With r2SCAN meta-GGA, we obtain for MgCd2Zn3O6 (P3m1) a calculated E_gap of 0.4 eV.
With HSE06 hybrid DFT, we obtain for FePdRhGe (F-43m, no. 216) a calculated E_gap of 0.0 eV.
Calculations on Ba3La (Fm-3m, no. 225) with rMS-RPBEl yield a calculated E_gap of 0.0 eV.
With HSE06 hybrid DFT, we obtain for chalcopyrite MgSiP2 a calculated E_gap of 2.0 eV. As measured, it has a band gap of 2.2 eV.
With HSE06 hybrid DFT, we obtain for La2MnO4 (I4/mmm, no. 139) (remark: not the ground state; doubtful) a calculated E_gap of 0.4 eV.
Calculations on Cu2HgBr3I (P1, no. 1) with B1WC yield a calculated E_gap of 1.6 eV.
Calculations on CaSe2 (I4/mcm, no. 140) with SOGGA11 (remark: doubtful: the gap is so narrow that the bands may be crossed or inverted) yield a calculated E_gap of 0.1 eV.
Calculations on LiYPdPb (F-43m, no. 216) with GW (G₀W₀@r²SCAN) yield a calculated E_gap of 0.5 eV.
Calculations on Ga2PBi (P-4m2, no. 115) (in the Ga2PSb lattice) with r2SCAN meta-GGA yield a calculated E_gap of 0.0 eV.
Calculations on SnPb4SeTe4 (C2/m, no. 12) (uniaxial strain ε = +2% along [001]) with HSE06 hybrid DFT yield a calculated E_gap of 0.6 eV.
Calculations on Ba5MgS6 (C2/m) with r²SCAN+D3(BJ)-ATM yield a calculated E_gap of 2.5 eV.
Calculations on YCu4In (F-43m, no. 216) with HSE06 hybrid DFT yield a calculated E_gap of 0.0 eV.